Simulation summary

DFT-PBE predicts that a neutral Te-on-Li antisite (site 2 of 2) in Li2ZrTeO6 (space group R3) (40-atom cell, from the pure elements) has a defect formation energy of 7.60 eV. r2SCAN+rVV10 gives a sheet of CdI2-type FeBr2 (space group P-3m1) (1 layer) an average nearest-neighbour interatomic distance of 2.605 Å, a thickness between the outermost atoms of 2.982 Å and an a-axis lattice constant of 3.701 Å. rev-vdW-DF2 gives ZrMoCS (space group P-6m2, hexagonal) a DOS near EF (about ±0.4 eV) of 0.505 states/eV per atom. hybrid DFT (HSE06) gives the (11-20) surface of GaAlInP3 (space group P3m1) (4.0 Å film) a theoretical Eg (direct) of 2.913 eV. In experiments on LaSn3 (Pm-3m), the Young's modulus is 64 GPa (nanoindentation), the C11 is 70.5 GPa (295 K, inelastic neutron scattering), the C12 is 42 GPa (295 K, inelastic neutron scattering) and the C44 is 33.5 GPa (295 K, inelastic neutron scattering). rev-vdW-DF2 predicts that L12 lanthanum tristannide has a polycrystalline shear modulus in the Voigt-Reuss-Hill approximation of 23.24 GPa, a Hill-averaged Young's modulus of 60.73 GPa, an elastic tensor component C11 of 72.13 GPa, an elastic tensor component C12 of 42.54 GPa, an elastic tensor component C44 of 31.45 GPa and a VRH Poisson's ratio of 0.307. DFT (LDA) gives a neutral Sr-on-Sn antisite in SrAg2Sn2 (space group I4/mmm) (25-atom cell) a DOS near EF (about ±0.4 eV) of 0.347 states/eV per atom. DFT (LDA) gives a neutral Hᵢ center in α-trigermanium tetranitride (28-atom host supercell) a theoretical widest DOS gap near the Fermi level EF of 2.139 eV and a theoretical energy gap between occupied and unoccupied states of 0.000 eV. DFT-PBEsol predicts that the (11-20) surface of Co3Ge2 (space group P-6m2) (5.8 Å film) has an average nearest-neighbour interatomic distance of 2.353 Å, a slab thickness between the outermost nuclei of 4.275 Å and a minimum nearest-neighbour distance of 2.272 Å. rev-vdW-DF2 predicts that PtPdSe₃S (space group P2₁, monoclinic) has an a-axis lattice constant of 5.814 Å, a b lattice parameter of 5.678 Å and a c-axis length of 7.906 Å. DFT-PBE gives TiSi2-type titanium digermanide(100) surface (5.1 Å slab) an average nearest-neighbour interatomic distance of 2.446 Å, a slab thickness between the outermost nuclei of 3.055 Å and a minimum nearest-neighbour distance of 2.370 Å. DFT (LDA) predicts that Sb substituting for Si (site 2 of 3) in ZrTi3Si3Ge (space group Pm) (under +2.4% of biaxial strain in the (001) plane (on the ordered crystal's own axes), 16.7% Sb) has a DOS near EF (about ±0.4 eV) of 0.512 states/eV per atom. r2SCAN+D3(BJ) predicts that Mg₂SnS₃(10-10) surface (space group P-3m1, trigonal) (6.6 Å slab) has a CBM depth below vacuum of 3.44 eV.